Computed values

compound; symmetry; case; method; theoretical minimum direct band gap [eV]; lab value
CuCd2GaSe4; I-4; in the unit cell of CuCd2GaS4; OFR2; 0.791; -
SiSbH; R3m; -; r2SCANh; 2.596; -
Sc5InN6; Pmmm; -; DD-RSH-CAM; 1.701; -
4H-silicon carbide; P6_3mc; under biaxial strain of -3.6% in the (0001) plane, other dimensions fixed; DD-RSH-CAM; 4.538; unstrained SiC (cubic, F-43m): smallest direct gap 6.0 eV (300 K)
half-Heusler LiZnAs; F-43m; -; HSE06; 1.615; band gap 1.51 eV (300 K, optical absorption edge)
Ca3ZnO4; Cmmm; -1.6% uniaxial deformation along [001]; DD-RSH-CAM; 6.187; -
ordered GaP0.2As0.8; I-4m2; -; GW (G0W0 from r2SCAN); 1.737; GaP0.2As0.8 (alloy, F-43m): band gap 1.67 eV (polycrystal, 1e+17 carriers per cm³, 300 K, direct, electroreflectance)
Ac2SeSBr2; P-4m2; +0.5% biaxial strain in the (001) plane; HSE12; 4.450; -